Computed values

With DFT (PBE), we obtain for the (11-20) surface of ZnSiN2 (space group P3m1) (7.7 Å film) a calculated energy band gap of 1.05 eV. Experimentally, CdIn2O4 (Fd-3m) has a volume of 13.75 Å³/atom (diffraction). Calculations on spinel CdIn2O4 (space group Fd-3m) with DFT (PBE) yield an average volume per atom of 14.4 Å3/atom. With RPBE, we obtain for B2 CdCa(110) (space group Pm-3m, cubic) (13.3 Å slab) (remark: doubtful) an average DOS within approximately ±0.2 eV of the Fermi level of 0.613 states/eV per atom. Experiment gives Sb2SeTe2 (R-3m) a bulk modulus of 44 GPa (powder, high-pressure X-ray diffraction). Calculations on Sb2SeTe2 (space group Pm, monoclinic) with MACE-MPA-0+D3(BJ) (machine-learned potential) yield a K0 of 33 GPa. With r2SCAN meta-GGA, we obtain for a neutral Bi vacancy in Sr4Au4AsPBi2 (space group Imm2) (24-atom cell) (remark: doubtful: the moment doesn't fit the electron count, so bands are partly filled on this k-mesh) a M_tot per cell of 0.777 μB and a maximum spin magnetic moment on a single atom of 0.079 μB. Calculations on Zn6S2SeTe3 (space group P3m1, trigonal) with DFT (PBEsol) yield a formation energy of -0.52 eV/atom. Calculations on a neutral Ti-on-Zr antisite (site 1 of 2) in HfZr2TiO8 (space group Cmm2) (24-atom cell) with DFT (PBEsol) yield a calculated widest band gap in the vicinity of the Fermi level of 2.450 eV and a calculated E_LUMO − E_HOMO of 2.450 eV. Calculations on the tantalum niobium germanide Ta2NbGe6 (space group C222, orthorhombic) with PET-OMAD-S (machine-learned potential) yield a polycrystalline shear modulus in the Voigt-Reuss-Hill approximation of 105.4 GPa and a VRH-averaged elastic modulus E of 257.6 GPa. Calculations on SnGe3Si2N8 (space group Pm, monoclinic) with DFT-LDA (remark: doubtful: it includes the strain energy of another functional's geometry) yield a formation energy of -0.58 eV/atom. With EAM (force field), we obtain for the (100) facet of Co-Fe compound CoFe (space group Cmmm, orthorhombic) (8.5 Å slab) a surface energy of 2.00 J/m2. Calculations on a neutral P vacancy in lithium iron phosphide LiFeP (space group P4/nmm, tetragonal) (simulation box of 24 atoms) with DFT (PBEsol) yield an average outward breathing displacement of the defect's nearest neighbours of -0.130 Å and a maximum atomic displacement in the host lattice of 0.130 Å. With DFT (PBEsol), we obtain for the (11-20) facet of Au-Ni-Pd-Sn compound AuNiPdSn (space group P3m1, trigonal) (4.0 Å slab) a work function of 4.68 eV. With r2SCAN meta-GGA, we obtain for an atomically thin sheet of HfSeTe (space group P3m1, trigonal) (1L) a work function of 4.75 eV. As measured, GaAl2N3 (alloy, P63mc) has a band gap of 4.87 eV (film, optical transmittance and reflectance). Calculations on substitutional O on the N site (next to 1 Al and 3 Ga) in gallium aluminum nitride GaAl2N3 (space group P6_3mc, hexagonal) (16.7% O-doped) with r2SCAN meta-GGA yield a calculated widest band gap in the vicinity of the Fermi level of 1.377 eV and a calculated E_LUMO − E_HOMO of 0.000 eV. Calculations on the (11-20) facet of cesium lutetium sulfide CsLuS2 (space group R-3m, rhombohedral) (5.9 Å slab) with HSE06@PBE yield an electron affinity χ of 1.69 eV. With r2SCAN meta-GGA, we obtain for the (100) surface of Cu3SbSe4 (space group I-42m) (8.4 Å film) an average DOS within approximately ±0.2 eV of the Fermi level of 0.620 states/eV per atom. With DFT (PBEsol), we obtain for the (001) facet of osbornite (TiN) (8.4 Å slab) an average DOS within approximately ±0.2 eV of the Fermi level of 0.549 states/eV per atom. With DFT (PBEsol), we obtain for the ruthenium lead silicide Ru4Pb3Si (space group R3, rhombohedral) a cell length a of 7.449 Å and a c-axis lattice parameter of 8.611 Å. Experiment gives GaAs (F-43m) a = 5.653 Å (zincblende, table headed low temperature). Calculations on zinc-blende GaAs (space group F-43m) with DFT (PBE) yield a cell length a of 5.767 Å. With DFT (PBE), we obtain for a neutral As-on-In antisite in AlInPAs (space group R3m, rhombohedral) (simulation box of 28 atoms) an average outward breathing displacement of the defect's nearest neighbours of 0.005 Å and a maximum atomic displacement in the host lattice of 0.187 Å. Calculations on an atomically thin sheet of BiCaS2F (space group P4/nmm, tetragonal) (1L) with r2SCAN+D3(BJ)-ATM yield an electron effective mass of 0.11 mₑ. With WC, we obtain for GaPO4(100) (space group I-4, tetragonal) (4.9 Å slab) an electron affinity χ of 5.12 eV. Calculations on Al substituting for Si (site 6 of 8) in SnSi2 (space group P3m1) (1 in 32) with PBE+rVV10L (remark: doubtful: it includes the strain energy of another functional's geometry) yield a substitution energy E_sub of 0.06 eV. Calculations on a neutral Sc vacancy in scandium tin oxide Sc2Sn2O7 (space group Fd-3m, cubic) (simulation box of 44 atoms) with DFT (PBEsol) (remark: doubtful: the moment doesn't fit the electron count, so bands are partly filled on this k-mesh) yield a calculated widest band gap in the vicinity of the Fermi level of 2.861 eV and a calculated E_LUMO − E_HOMO of 0.000 eV. Calculations on the scandium indium aluminum oxide Sc2InAlO6 (space group Cm, monoclinic) with DFT (PBEsol) yield a cell length a of 12.87 Å, a lattice constant b of 3.208 Å, a c-axis lattice parameter of 6.164 Å, a mass density of 4.405 g/cc, a mean nearest-neighbour (NN) spacing of 1.916 Å and a β (conventional cell) of 103.9 deg. With optB86b-vdW, we obtain for CaGeSi (space group R3m, rhombohedral) (remark: doubtful: it includes the strain energy of another functional's geometry) a formation energy of -0.47 eV/atom. Calculations on the (110) surface of B11 ZrAg (space group P4/nmm) (9.7 Å film) with r2SCAN meta-GGA yield a work function of 4.17 eV. Calculations on the titanium molybdenum nitride TiMoN2 (space group P-6m2, hexagonal) with PET-MAD-S 1.6 (machine-learned potential) yield a minimum optical phonon frequency ω_min at the Γ point (imaginary modes negative) of 192.0 1/cm. With DFT (PBEsol), we obtain for the (010) surface of Sc2TiSiO7 (space group Cm) (4.3 Å film) a calculated lowest direct band-gap energy E_dir of 3.268 eV. Calculations on substitutional N on the Se site (next to 3 Nb) in NbWS2Se2 (space group P3m1, trigonal) (1 in every 8 substituted) with optB88-vdW yield an average DOS within approximately ±0.4 eV of the Fermi level of 0.376 states/eV per atom. With r2SCAN+rVV10, we obtain for C substituting for N (next to 4 Al) in InAlN2 (space group P3m1) (25% C) (remark: doubtful: the moment doesn't fit the electron count, so bands are partly filled on this k-mesh) a M_tot per cell of 0.792 μB and a maximum spin magnetic moment on a single atom of 0.361 μB. Calculations on the (11-20) surface of CaCdZnSb2 (space group P3m1) (4.5 Å film) with DFT (PBEsol) yield an electron affinity χ of 3.37 eV.